Calculated properties

[SevenNet-l3i5 (machine-learned potential)] ZnCdMg2O4 [Pm, monoclinic]: volume = 13 Å³/atom
[MACE-MPA-0 (machine-learned potential)] HfMgCu2S4 [P-3m1, trigonal]: volume = 21 Å³/atom
[PBEsol+D3] AlAuRb2F6 [Fm-3m, cubic]: volume = 15 Å³/atom
[PBEsol] Ni3Al4 [C2/m]: volume = 14 Å³/atom
[CHGNet 0.3.0 (machine-learned potential)] ordered In0.6Ga0.4As [I-4m2, tetragonal]: volume = 27 Å³/atom
[PBE+D3(BJ)] β-bismuth(I) iodide, initial structure: C2/m, variant 1: volume = 39 Å³/atom [experiment: volume 39.78 Å³/atom (diffraction)]
[MACE-MPA-0 (machine-learned potential)] wurtzite CdS [P63mc]: volume = 26 Å³/atom [experiment: volume 25.12 Å³/atom (diffraction)]
[AM05] AlGaO3 [Pm-3m, cubic]: volume = 10 Å³/atom
[PBE] YInN2 [P4/nmm]: volume = 14 Å³/atom
[PBEsol] Ag6AsPS6 [R3, rhombohedral], -1.2% uniaxial strain parallel to [0001]: volume = 20 Å³/atom
[r2SCAN] tetragonal trizinc diphosphide: volume = 18 Å³/atom [experiment: volume 18.59 Å³/atom (diffraction)]
[MACE-MPA-0 (machine-learned potential)] NbTi2HfSi4 [Pmmm, orthorhombic]: volume = 16 Å³/atom
[Stillinger-Weber (force field)] ordered Hg0.5Zn0.5Te [P-4m2, tetragonal]: volume = 31 Å³/atom
[PBE] ordered Ta0.2Nb0.8P [P-6m2, hexagonal]: volume = 16 Å³/atom
[vdW-DF] α-diplatinum silicide, (110) in-plane biaxial strain of +1.2%: volume = 17 Å³/atom [experiment: unstrained Pt2Si (I4/mmm): volume 15.49 Å³/atom (diffraction)]
[PBE] niobium monoarsenide [I41md, tetragonal]: volume = 18 Å³/atom [experiment: volume 17.39 Å³/atom (diffraction)]
[MACE-MPA-0 (machine-learned potential)] NiTi3Si8 [Pm-3m, cubic]: volume = 16 Å³/atom
[LDA] ordered Sn0.5Ge0.5O [P4/nmm, tetragonal], (001) in-plane biaxial strain of -0.75%: volume = 15 Å³/atom
[MACE-MPA-0 (machine-learned potential)] willemite-II trisilicon tetranitride [I-43d, cubic], -1.2% uniaxial strain parallel to [111]: volume = 10 Å³/atom [experiment: unstrained Si3N4 (P63/m): volume 10.40 Å³/atom (295 K, diffraction)]
[PBE] MnP2FeO6 [R3], -0.5% biaxial strain in the (0001) plane: volume = 16 Å³/atom
[PBE+D3(BJ)] alpha′-InAg3 [Pm-3m, cubic]: volume = 18 Å³/atom [experiment: volume 17.79 Å³/atom (diffraction)]
[PBEsol] CoPd3Fe2 [Amm2]: volume = 13 Å³/atom
[GFN1-xTB (tight binding)] TiO2 [P6222]: volume = 17 Å³/atom [experiment: TiO2 (P42/mnm): volume 10.38 Å³/atom (diffraction)]
[PBE+D3(BJ)] HfCl4 [P2/c]: volume = 27 Å³/atom [experiment: volume 27.35 Å³/atom (diffraction)]